{"formula": "amorphous mixed oxide of indium, gallium and zinc in the atomic proportions 4:1:1", "case": "O atom (bonded to 2 In and 2 Zn at 1.97 to 2.21 Å), sample 4, generated by quenching, no defect introduced", "xc": "r2SCAN", "remark": "such values missed their lab check; a learned potential made the glass", "electric quadrupole coupling constant C_Q of the O-17 nucleus [MHz]": 1.98, "EFG asymmetry parameter η": 0.62}
{"formula": "FeB-type TiSi", "sg": "Pnma", "case": "(001) top surface, current along [010], single crystal with fully diffuse surfaces", "xc": "r²SCAN + a Boltzmann size-effect model", "remark": "not checked against measurements; its bulk resistivity comes from a calculation that missed its lab check", "electrical resistivity as a 5 nm thin film at 295 K [μΩ-cm]": 41.9, "electrical resistivity as a 10 nm thin film at 295 K [μΩ-cm]": 32.0, "electrical resistivity as a 20 nm thin film at 295 K [μΩ-cm]": 26.3}
{"formula": "aqueous reaction H2O2 + H10OSi5 (SMILES O[SiH]1[SiH2][SiH2][SiH2][SiH2]1) → H2O + H10O2Si5 (SMILES O[SiH]1O[SiH2][SiH2][SiH2][SiH2]1)", "case": "non-ionized species at 1 mol·L⁻¹ in pure water, solvent not modeled explicitly", "xc": "LC-ωPBE-D3(BJ)/SMD//B3LYP-D4", "remark": "checked against only a few measurements", "free energy of reaction ΔGr (T = 25 °C) [kJ mol⁻¹]": -515.1}
{"formula": "gaseous BeS", "case": "name: beryllium monosulfide", "xc": "PBE0-D3(BJ)//ωB97X-D3(BJ)", "remark": "not checked against measurements", "vertical ionization energy [eV]": 9.17, "adiabatic ionization energy [eV]": 9.03, "electron affinity (vertical) [eV]": 2.36, "AEA [eV]": 2.44, "negative-ion vertical detachment energy [eV]": 2.49}
{"formula": "regular As-As bond near the Al2O3/As-terminated In0.5Ga0.5As(001) interface", "case": "1.2 Å into the In0.5Ga0.5As from interface 2, the lower As-terminated (001) face of In0.5Ga0.5As against Al2O3, at a site bonded to 1 Al + 1 As + 1 Ga + 1 In", "xc": "HSE06", "remark": "one site in one model; this method missed its lab check", "isotropic hyperfine coupling constant A_iso of the 75As nucleus with the most spin density, charge state +1 [MHz]": 55.1}
{"formula": "W(110) (clean surface)", "case": "O atom (in CO; bonded to C, and to W of the surface) of the adsorbed product of the step Ru(dmbd)(CO)3 → Ru(dmbd)(CO)2* + CO* (dmbd = 2,3-dimethylbutadiene), at a coverage of 0.88/nm²", "xc": "PBEsol ΔSCF on r²SCAN+rVV10 geometries", "remark": "its lab check passed, but had no case like this; the product may have lower forms", "binding energy of the O 1s photoemission line (zero at the Fermi level, calibrated using one measured line) [eV]": 531.25}
{"formula": "OSiO adsorbed on Mo(321)", "xc": "RPBE//rev-vdW-DF2", "remark": "the same calculation in rev-vdW-DF2 missed its lab check", "ΔEf (vs. H2O(g), SiH4(g), H2(g)) [eV]": -3.13}
{"formula": "RhAl", "sg": "Pm-3m", "case": "interstitial F, most stable site, F next to 2 Al", "xc": "r2SCAN", "remark": "rough, from a coarse k-mesh", "relaxation volume [Å³]": 14.3}
{"formula": "ε-AuSn2", "case": "lattice parameters a < b < c", "xc": "r2SCAN", "unit-cell edge length a [angstrom]": 6.947, "b [angstrom]": 7.071, "lattice constant c [angstrom]": 12.050, "observed": "a = 6.909, b = 7.037, c = 11.789 Å (diffraction, on the paper's own axes)"}
{"formula": "a-SiO2 (4.1 Si-CH3/nm²)", "case": "etch step (*O)3Si(CH3) + HF(g) + NH3(g) → (*O)2SiF(CH3) + *OH + NH3(g) (HF breaking the Si-O back bond, with NH3 as the proton's relay), surface Si with pre-reaction bonds to O of 1.61, 1.64 and 1.66 Å and to C of 1.84 Å, of which the 1.66 Å one breaks, lateral cell area 1.45 nm²", "xc": "RPBE//r²SCAN+rVV10", "remark": "not checked against measurements; one patch of a glass that a learned potential made; one site of one small amorphous model", "combined adsorption energy E_ads of both molecules in the pre-reaction complex (negative if favourable) [eV]": -0.51, "reaction energy E_rxn (separated reactants to separated products, best of the sites sampled) [eV]": -1.70}
{"formula": "the reaction CH3I* → CH3* + I* on Co(0001)", "xc": "harmonic transition-state theory on rev-vdW-DF2", "remark": "this method missed its lab check on barriers", "log10 kf(200 °C) in s⁻¹": 10.0, "log10 kf(300 °C) in s⁻¹": 10.8, "log10 kf(400 °C) in s⁻¹": 11.3, "base-10 logarithm of the per-site reverse rate constant in s⁻¹ at 300 °C and unit coverages": -2.9, "log10 of the probability of reaction per surface impingement from the gas at 300 °C": 0.0}
{"formula": "amorphous InGaZnO4 of low density (5.24 g/cm³)", "case": "O atom (bonded to 2 Ga and 2 Zn; 3.78 Å from the defect) at an O vacancy holding one H (charge -1; as H on metal; the missing O was bonded to 2 In and 2 Zn; nearest metals In at 1.7 Å, Zn at 1.8 Å, In at 2.1 Å, Zn at 2.3 Å and Ga at 3.4 Å)", "xc": "r2SCAN", "remark": "not checked against measurements; a learned potential made the glass; it may ionize in a larger cell; metals trap two of the electrons, and in HSE06 such forms are almost never as stable as charge +1; without the cell's charged background, about 0.2 eV higher per unit of positive charge; with the core hole its sign may differ", "ΔEB(O 1s, initial state) with respect to the pristine-film O average [eV]": 0.57, "change in the atom's initial-state O 1s binding energy on introducing the defect [eV]": -0.13}